Calculated properties

We ran PBE+D3(BJ) on ZrSe<sub>2</sub> (space group P4<sub>2</sub>/nmc) and found that its volume per atom is 23.4 Å³/atom.
When SnGe<sub>3</sub> (space group P6<sub>3</sub>mc) (+1% biaxial strain in (0001), no Poisson relaxation) is calculated with MACE-MPA-0 (machine-learned potential), the energy difference ΔE with respect to the unstrained lattice is 2.190 meV per atom and the ⟨σ<sub>∥</sub>⟩ (tension positive) is 1.292 GPa.
We ran LDA on orthorhombic Mo<sub>2</sub>C (under biaxial strain of +0.5% in the (001) plane) and found that its lattice constant a is 4.712 Å, its unit-cell parameter b is 5.997 Å, its length of lattice vector c is 5.128 Å, its mass density is 9.345 g/cm3, its mean nearest-neighbor separation is 2.074 Å and its minimum first-shell coordination distance d<sub>min</sub> of C is 2.074 Å. In experiments on Mo2C (orthorhombic beta phase, Pbcn), a = 4.733, b = 6.029, c = 5.205 Å (300 K, Pbcn setting, powder XRD, on the paper's own axes). In experiments on unstrained Mo2C (β, orthorhombic, Pbcn), the density is 9.18 g/cm³.
When WReSe<sub>4</sub> (space group P2<sub>1</sub>/m) is calculated with rev-vdW-DF2, the average of the 3 shortest interatomic distances from the Se site is 2.566 Å.
When L12 LaTl<sub>3</sub> is calculated with PBEsol, the elastic stiffness constant C<sub>44</sub> is 28.76 GPa.
We ran optB86b-vdW on BaCaTi2O6 (space group I4mm) and found that its average electron effective mass is 0.75 mₑ.
We ran PBE+D3(BJ) on WMoS<sub>4</sub> (space group P-3m1) (under biaxial strain of +1% in the (0001) plane) and found that its calculated band gap E<sub>g</sub> is 0.77 eV. In experiments on unstrained WMoS4 (alloy, P63/mmc), the band gap is 1.4 eV (photoluminescence at ambient conditions).
When RhNiCu (space group I4mm) (-1% biaxial strain in the (001) plane) is calculated with PET-OMat-S (machine-learned potential), the volume per atom is 12.3 Å³/atom.